Calculated properties

DFT-r2SCAN gives Tm₆NpO₁₂ (R3̄, No. 148) a volume of 13.3 Å³ per atom.
DFT-PBEsol predicts that YW₁₅Rh₄₈ (Fmm2, No. 42) has a volume of 14.0 Å³ per atom.
DFT-PBEsol gives Mn₁₆Rh₁₅AgSi₁₆ (Cm, No. 8) a volume of 13.2 Å³ per atom.
DFT-HSE06 predicts that melilite-type Ba₂CoGe₂O₇ has a volume of 16.4 Å³ per atom. When it is measured, the volume is 16.32 Å³/atom (300 K, diffraction).
DFT-r2SCAN gives α-Co₂SiO₄ a volume of 10.4 Å³ per atom. As measured, it has a volume of 10.51 Å³/atom (2 K, diffraction).
DFT-r2SCAN predicts that NaCu₇Sb₈F₄₈ (Fm3̄m, No. 225) has a volume of 16.6 Å³ per atom.
DFT-r2SCAN gives Nb₅ZnSb₂ (I4/mcm, No. 140) a volume of 18.2 Å³ per atom.
vdW-DF-cx predicts that Bi₄Te₃Se₃ (R3m, No. 160) has a volume of 31.1 Å³ per atom.
DFT-r2SCAN predicts that La₂B₄O₉ (P1̄, No. 2) has a volume of 10.3 Å³ per atom.
DFT-r2SCAN predicts that Cu₂HgS₃ (Imm2, No. 44) has a volume of 19.8 Å³ per atom.
DFT-r2SCAN gives Hf5Sn4 (P63/mcm) a volume of 21.6 Å³ per atom.
r²SCAN+rVV10 predicts that La₂Ni₅B₄ (C2/m, No. 12) has a volume of 12.5 Å³ per atom. In experiments on it, the volume is 12.73 Å³/atom (diffraction).
DFT-r2SCAN predicts that Zr₂TaC₂ (C2/m, No. 12) has a volume of 14.8 Å³ per atom.
DFT-r2SCAN predicts that Zr₁₀Si₃Sb₃ (P6̄2m, No. 189) has a volume of 20.9 Å³ per atom.
r²SCAN+U predicts that Sr₁₆Ni₁₅PdO₄₈ (Cm, No. 8) has a volume of 12.1 Å³ per atom.
r²SCAN+rVV10 predicts that Sn₃Si (P4̄m2, No. 115) has a volume of 30.7 Å³ per atom.
DFT-r2SCAN predicts that D022 NbAl₃ (I4/mmm, No. 139) has a volume of 15.8 Å³ per atom.
r²SCAN+rVV10 gives CsAuI₂Cl (I4/mmm, No. 139) a volume of 36.9 Å³ per atom.
r²SCAN+U gives GaCrO₃ (C2/c, No. 15) a volume of 10.5 Å³ per atom.
DFT-HSE06 predicts that Cu₈Sn₃GeS₁₂ (P1, No. 1) has a volume of 19.9 Å³ per atom.
DFT-r2SCAN gives cubic CaTiO3 (Pm-3m) a volume of 11.4 Å³ per atom. When CaTiO3 (Pnma) is measured, the volume is 11.18 Å³/atom (298 K, diffraction).
DFT-r2SCAN gives Ni₃Se₈ (R3̄, No. 148) a volume of 19.4 Å³ per atom.
r²SCAN+D4 predicts that cinnabar (HgS) (P3₂21, No. 154) has a volume of 24.4 Å³ per atom. In the lab, it shows a volume of 23.55 Å³/atom (diffraction).
DFT-r2SCAN gives Cd₁₆MnSi₁₅N₃₂ (P1, No. 1) a volume of 11.9 Å³ per atom.
r²SCAN+rVV10 gives La2Mg2Sb3 (R-3m) a volume of 30.5 Å³ per atom.
r²SCAN+rVV10 predicts that Cr3Si-type V₃Ni has a volume of 12.4 Å³ per atom.
DFT-r2SCAN gives Ta₄C₃ (R3m, No. 160) a volume of 12.3 Å³ per atom.
DFT-r2SCAN predicts that CeIrPH (P4/nmm, No. 129) has a volume of 15.8 Å³ per atom.
DFT-r2SCAN predicts that SmFe₂B₆ (Immm, No. 71) has a volume of 9.1 Å³ per atom.
r²SCANh gives Cu16Zn8HfSi7S32 (Cm) a volume of 18.2 Å³ per atom.
DFT-r2SCAN predicts that PmMn2O6 (P-31m) has a volume of 11.7 Å³ per atom.
DFT-r2SCAN gives SrNi₂Si₂N (I4/mmm, No. 139) a volume of 14.4 Å³ per atom.